| compound | space group | system | functional | remark | result | experiment |
|---|---|---|---|---|---|---|
| cubic MnFe3 | Pm-3m, No. 221 | - | LDA | doubtful | volume 9.9 A^3/atom | - |
| CoNi7 | Fm-3m | on the lattice of CoIr7 | TM | - | total magnetic moment per atom 0.90 Bohr magnetons per atom | - |
| cubic RbCsO | F-43m, No. 216 | - | LDA | - | formation energy from the elements -1.19 eV per atom | - |
| orthorhombic Hf3TaC2N2 | Cmmm, No. 65 | - | PET-OMat-S (machine-learned potential) | - | incompressibility 264 GPa | - |
| orthorhombic K2AuBr3Cl | Amm2, No. 38 | - | r2SCAN | - | volume 33.0 A^3/atom | - |
| Ba2SrZn3O6 | C2 | - | HSE06 | - | formation energy from the elements -2.12 eV per atom | - |
| orthorhombic CrRu5 | Cmmm, No. 65 | - | PBEsol | without LO-TO splitting | top zone-centre optical mode 247 cm⁻¹ | - |
| orthorhombic Ca3SeSiC2 | Cmmm, No. 65 | - | r2SCAN | - | formation energy from the elements -0.38 eV per atom | - |
| tetragonal AgAuIn2 | P4/mmm, No. 123 | under 10 GPa pressure | LDA | - | volume 17.7 A^3/atom | - |
| cubic CrGa4 | Im-3m, No. 229 | - | PBEsol | - | formation energy from the elements -0.16 eV per atom | - |
| rhombohedral ordered PbS0.4Se0.4Te0.2 | R3m, No. 160 | under uniaxial strain of -1% in the [0001] direction | PBEsol | - | elastic strain energy 0.410 meV/atom; uniaxial tensile stress (negative in compression) -0.461 GPa | - |
| tetragonal YNi2B2C | I4/mmm, No. 139 | under biaxial strain of +2.4% in the (100) plane | TASK | - | density of states within about 0.2 eV of the Fermi energy 0.491 states/eV per atom | - |
| tetragonal LuMo5 | P4/mmm, No. 123 | under uniaxial strain of +1% in the [100] direction | TM | - | volume 17.0 A^3/atom | - |
| cubic InNiSb | F-43m, No. 216 | - | SOGGA | - | density of states within about 0.4 eV of the Fermi energy 0.403 states/eV per atom | - |
| rhombohedral LaBi4AgS8 | R3m, No. 160 | - | PBEsol | - | incompressibility 49 GPa | - |
| tetragonal Hf6Ga2C | P4/mmm, No. 123 | - | MACE-MPA-0 (machine-learned potential) | - | volume 18.6 A^3/atom | - |
| orthorhombic BaSnSeTe | Pmm2, No. 25 | - | HSE06 | - | formation energy from the elements -1.19 eV per atom | - |
| cubic Ni2AuAg | Fm-3m, No. 225 | at the lattice parameters of Ni2AuSn | PBEsol+DMFT | - | largest local d moment surviving at long times in the paramagnet 0.493 μ_B; largest instantaneous d-shell magnetic moment 1.018 μ_B; quasiparticle mass enhancement 1/Z 3.334 | - |
| tetragonal Ga2AlSb3 | I-4m2, No. 119 | - | SCAN0 | - | calculated minimum direct band gap 1.564 eV | - |
| tetragonal Co4Rh | I4/m, No. 87 | under biaxial strain of +1% in the (001) plane | SevenNet-l3i5 (machine-learned potential) | - | lowest zone-center optical phonon frequency (negative if imaginary) 146.2 cm⁻¹ | - |
| rhombohedral ZrNiSi4 | R-3m, No. 166 | - | PET-OMat-S (machine-learned potential) | without LO-TO splitting | top zone-centre optical mode 396 cm⁻¹ | - |
| Pb2Sn2SeTe3 | R-3m | - | PBEsol | - | incompressibility 48 GPa | - |
| tetragonal MoRu3Si2 | P4/mmm, No. 123 | - | PET-OMAD-S (machine-learned potential) | without LO-TO splitting | top zone-centre optical mode 417 cm⁻¹ | - |
| Mg3HgS4 | P-43m | +3% biaxial strain in the (110) plane, other dimensions held | EV93 | - | relative permittivity εr (electronic contribution, averaged over directions) 4.505; mean long-wavelength refractive index 2.123 | - |
| Zn3Al3SbAs2Se3 | Cm | - | PBEsol | - | effective mass of electrons 0.11 m_e | - |
| tetragonal Cu2MnSiSe4 | I-42m, No. 121 | at the lattice parameters of Cu2CdSiSe4 | HSE06 | - | total magnetic moment per atom 0.62 Bohr magnetons per atom | - |
| orthorhombic Zr2O | Pnnm, No. 58 | - | HSE12s | - | calculated bandgap 0.00 eV | - |
| ringwoodite (Mg2SiO4) | - | - | HSE06 | - | calculated bandgap 7.02 eV | Mg2SiO4 (forsterite, olivine, Pnma): band gap 8.8 eV (approximate) |
| Pt4Pd6LiAu | I4/mmm | - | HSE06 | - | lowest zone-center optical phonon frequency (negative if imaginary) 55.67 cm⁻¹ | - |
| tetragonal ZrO2 | - | under uniaxial strain of +3% in the [100] direction | TM | - | volume 11.4 A^3/atom | unstrained ZrO2 (P42/nmc): volume 11.13 Å³/atom (diffraction) |
| SiSn | Pmma | +2.4% biaxial strain in the (001) plane | r2SCAN | - | volume 27.7 A^3/atom | - |
| tetragonal Mg2InBi | P4/mmm, No. 123 | - | HSE12s | - | density of states within about 0.4 eV of the Fermi energy 0.322 states/eV per atom | - |